Co2MnGa (space group P4/mmm)
functional: r2SCAN
mean atomic volume: 12 Å³/atom

cubic GeTe
functional: HSEsol
mean atomic volume: 26 Å³/atom
lab value: volume = 27.27 Å³/atom (diffraction)

ScRhSb (space group F-43m)
functional: r2SCAN
mean atomic volume: 21 Å³/atom

F4GaH4N (space group I4/mcm, No. 140)
functional: r²SCAN+rVV10
mean atomic volume: 9 Å³/atom